DFT results

At the HSEsol level, Cu8GeS6 [Pmn21] shows a volume of 15.5 Å³/atom. Measurements on it find a volume of 16.15 Å³/atom (293 K, diffraction).
At the r2SCANh level, BaSr2O3 [P-3m1] shows a volume of 18.4 Å³/atom.